Calculated properties

We ran GGA-PBE on LaAl2Ge2 (P-3m1) (-0.75% (0001) biaxial strain) (remark: without LO-TO splitting) and found that its ω_max(Γ) is 284 cm⁻¹.

Experiment gives FeNi3 (Pm-3m) an ordered moment of 3.1 μB (single crystal, for Fe, 300 K, atomically ordered, neutron scattering). When L12 FeNi3 (Pm-3m) is calculated with GGA-PBE, the density of states within about 0.2 eV of the Fermi energy is 0.747 states/eV per atom, the spin polarisation in the vicinity of the Fermi level is -58.26 % and the maximum site-projected spin moment is 2.883 μ_B.

When ScBi2FeO6 (C2/m) is calculated with vdW-DF-cx, the ΔEf is -1.84 eV per atom.

We ran GGA-PBEsol on SiGe (P63mc) (-4.5% biaxial strain in the (0001) plane) and found that its unit cell dimension a is 3.744 Å, its unit cell dimension c is 13.13 Å, its theoretical density is 4.197 g/cc, its ⟨dNN⟩ is 2.338 Å, its shortest Si–neighbor distance in the first coordination shell is 2.312 Å and its maximum distance from Si to its first-shell neighbors is 2.399 Å.

When ZnCl2 (P42/nmc) is calculated with r2SCAN+D3(BJ) (remark: doubtful: it includes the strain energy of another functional's geometry), the ΔE (vs. Pna21 phase) is -3.44 meV per atom.

When CdZrO3 (R3c) (uniaxial strain ε = +3% along [1-100]) is calculated with GGA-PBE, the hole effective mass mh* harmonically averaged over directions is 2.460 m₀.

When AgFeMn2O6 (R3) is calculated with GGA-PBEsol, the theoretical density is 6.048 g/cc, the ⟨dNN⟩ is 1.900 Å, the unit cell dimension a is 4.970 Å, the unit cell dimension c is 14.23 Å and the average Ag-site bond length (3 nearest neighbors) is 2.177 Å.

We ran PBE+D3(BJ) on NbTaS2Se2 (P3m1) (+3% (0001) biaxial strain) and found that its mean atomic volume is 20.9 Å^3/atom.

We ran RPBE on Zr4IrCu3 (P4/mmm) (remark: without LO-TO splitting) and found that its ω_max(Γ) is 207 cm⁻¹.

In experiments on InTe (P63/mmc), the band gap is 1.8 eV (film, 2 layers, scanning tunnelling spectroscopy). We ran HSE06@PBE on InTe (P63/mmc) and found that its calculated band gap is 0.71 eV.

When MgCd2Zn2Se5 (C2/m) is calculated with TPSS (remark: doubtful), the density of states within about 0.2 eV of the Fermi energy is 0.067 states/eV per atom.

We ran r2SCAN+D3(BJ) on AsCl3 (P212121) (-2% uniaxial strain along [001]) and found that its strain energy is 0.812 meV per atom and its uniaxial stress (+ tensile, − compressive) is -0.375 GPa.

When M-YTaO4 (C2/c) is calculated with MS2 (remark: doubtful: it includes the strain energy of another functional's geometry), the ΔE (vs. P-4m2 phase) is -223.7 meV per atom.

When HfSi5C6 (P3m1) is calculated with PET-OMat-S (machine-learned potential), the ΔEf is -0.15 eV per atom.

When Sn5STe4 (I4/mmm) is calculated with PET-OMat-S (machine-learned potential), the second-order elastic constant C44 is 12.27 GPa, the Poisson's ratio (Voigt–Reuss–Hill average) is 0.253, the aggregate compressional wave velocity VP is 3.286 km/s, the transverse sound velocity vt of the polycrystalline aggregate is 1.889 km/s and the θD from elastic constants is 198.0 K.

We ran MACE-MPA-0 (machine-learned potential) on WMoO5 (Amm2) (-1.5% biaxial strain in the (100) plane) and found that its strain energy is 7.613 meV per atom and its mean in-plane stress (negative in compression) is -5.881 GPa.

When ScSb3Te6 (R3m) is calculated with LDA (remark: doubtful: the gap is so narrow that the bands may be inverted), the hole effective mass mh* harmonically averaged over directions is 0.104 m₀.

Experimentally, TiO2 (rutile, P42/mnm) at ambient pressure has a density of 4.23 g/cm³ (from specific gravity). When pyrite TiO2 (at 8 GPa) is calculated with GGA-PBE, the unit cell dimension a is 4.848 Å, the theoretical density is 4.655 g/cc, the ⟨dNN⟩ is 1.981 Å and the average Ti-site bond length (6 nearest neighbors) is 1.981 Å.

We ran GGA-PBE on PbTiSb2 (R3m) (uniaxial strain ε = -3.6% along [0001]) and found that its strain averaged over the two transverse directions is 1.233 %.

When La2ScInO6 (P4/mmm) is calculated with GGA-PBE, the theoretical density is 6.311 g/cc, the ⟨dNN⟩ is 2.217 Å, the unit cell dimension a is 5.829 Å, the unit cell dimension c is 4.132 Å and the average In-site bond length (6 nearest neighbors) is 2.084 Å.

We ran GGA-PBE on rhombohedral Sb (R-3m) (remark: doubtful: the k-mesh, or the interpolation on it, may be too coarse) and found that its density of states within about 0.2 eV of the Fermi energy is 0.064 states/eV per atom.

We ran PBE+D3(BJ) on ScTaSe2Te2 (P3m1) (uniaxial strain ε = -1% along [11-20]) and found that its calculated band gap is 0.00 eV.

When tetragonal PbTiO3 (P4mm) (-1.5% biaxial strain in the (110) plane) is calculated with PET-OMat-S (machine-learned potential) (remark: doubtful: it relaxed to a cell whose proportions differ from the given one's by over 8%), the strain energy is 3.125 meV per atom and the mean in-plane stress (negative in compression) is -2.476 GPa.

When In4SbP3 (P-43m) is calculated with SevenNet-l3i5 (machine-learned potential), the empirically predicted hardness HV is 3.993 GPa, the aggregate compressional wave velocity VP is 4.121 km/s, the transverse sound velocity vt of the polycrystalline aggregate is 2.334 km/s and the θD from elastic constants is 252.1 K.